Simulation summary

barium gallate [Ama2]
functional: HSE06
calculated least direct gap: 4.81 eV

KTaSiO5 [Pna2_1]
functional: HSE06
calculated least direct gap: 5.79 eV

calcium lanthanum aluminum oxide CaLaAlO4 [I4mm]
functional: HSE06
calculated least direct gap: 4.93 eV

molybdic oxide [I4mm]
functional: HSE06
calculated least direct gap: 2.12 eV
measured: MoO3 (orthorhombic alpha-MoO3, Pnma): smallest direct gap 3.2 eV (nanostructure, diffuse reflectance spectroscopy)

Au3TeI [P2_1/m]
functional: HSE06
calculated least direct gap: 0.65 eV

Cd(NO3)Cl [P21]
functional: r²SCAN+rVV10
calculated least direct gap: 3.54 eV

cesium strontium chloride [Cmcm]
functional: HSE06
calculated least direct gap: 6.80 eV

ZnGeTe5 [I-4]
functional: HSE06
calculated least direct gap: 1.17 eV

ZnICl [I2_12_12_1]
functional: r2SCAN
calculated least direct gap: 3.90 eV

ZnGeP2O7 [P3]
functional: HSE06
calculated least direct gap: 6.18 eV

BaHgPF [P4/nmm]
functional: HSE06
calculated least direct gap: 0.34 eV

rubidium rhodium fluoride Rb3RhF6 [Fm-3m]
functional: HSE06
calculated least direct gap: 4.79 eV

WO3 [Pm]
functional: r²SCAN+U
calculated least direct gap: 2.41 eV
measured: WO3 (P21/c): smallest direct gap 3.5 eV (direct optical gap, photoelectrochemical)

YMgCI [P-3m1]
functional: HSE06+D3
calculated least direct gap: 2.68 eV
density: 5.08 g/cm³
energy above competing phases: 38 meV/atom

LiNbRhTl intermetallic [F-43m]
functional: r2SCAN
calculated least direct gap: 1.13 eV

copper antimony diselenide [F-43m]
functional: r2SCAN
calculated least direct gap: 0.83 eV